sodium ozonide (space group P21, #4) | HSE06 (remark: doubtful: it relaxed to a cell whose proportions differ from the given one's by over 8%) | lowest zone-centre optic mode frequency (negative when imaginary): -363.4 1/cm
ZrNbAs (space group I4/mmm, #139) | r2SCAN | density of states within about 0.2 eV of the Fermi energy: 0.514 states/eV per atom
zincblende beryllium monosulfide (space group F-43m, #216), -1% (110) biaxial strain | r2SCAN | lowest zone-centre optic mode frequency (negative when imaginary): 561.3 1/cm | isotropic average of the lattice thermal conductivity tensor at 300 K: 164.1 W/(m K) | isotopically pure lattice thermal conductivity κ_pure at 300 K, averaged over x, y and z: 179.3 W/(m K)
Y2SiSe (space group R-3m), on the lattice of Sc2SiSe | r2SCAN+D3(BJ)-ATM | density of states within about 0.2 eV of the Fermi energy: 0.229 states/eV per atom | average vF: 5.273 10⁵ m/s
Cu3AuN (space group Pm-3m, #221) | LDA | density of states within about 0.2 eV of the Fermi energy: 0.459 states/eV per atom
LaCuSi (space group P63/mmc, #194) | HSE06 | E_f: -0.69 eV atom⁻¹
Ga3AsP2 (space group Cmc21, #36) | PBEsol | volume: 20.9 Å³ per atom
Ag3AsSe4 (space group P-43m, #215), -0.8% (111) biaxial strain | BLYP | strain energy per atom: 0.462 meV atom⁻¹ | average in-plane stress (σxx + σyy)/2 (tensile > 0): -0.363 GPa
rutile molybdenum(IV) oxide (space group P42/mnm, #136) | r2SCAN (remark: without LO-TO splitting) | highest optical phonon frequency at Γ: 605 1/cm [experiment: MoO2 (monoclinic, P21/c): highest zone-centre phonon 740 cm⁻¹ (film, Raman spectroscopy)]
CoCu3 (space group R-3m, #166), in the CoPt3 lattice | r2SCAN | lowest zone-centre optic mode frequency (negative when imaginary): 53.29 1/cm
Mn3Cu (space group Pm-3m, #221) | rMS-RPBEl (remark: doubtful: the run may have ended in a false, metastable or unconverged electronic or spin state) | magnetization M: 0.55 μ_B/atom
ScGaAl2N4 (space group R3m), +2.25% biaxial strain in the (0001) plane | DD-r2SCANH | calculated lowest direct bandgap: 4.167 eV
Zr2SSe3 (space group P1, #1) | GW (G₀W₀@HSE06) | calculated energy band gap: 1.30 eV
zinc carbodiimide (space group R-3m, #166) | r2SCAN+rVV10 (remark: doubtful) | orientationally averaged effective hole mass (harmonic average): 0.777 m0
LaTi2In3 (space group P4/mmm, #123) | PET-OMat-S (machine-learned potential) (remark: doubtful: the cell is unstable against strain in DFT) | C11: 57.77 GPa | C12: 84.81 GPa | C13: 53.18 GPa | C33: 102.9 GPa | C44: 47.63 GPa
wurtzite-derived Zn2SbN3 (space group Cmc21) | PBEsol | volume: 12.8 Å³ per atom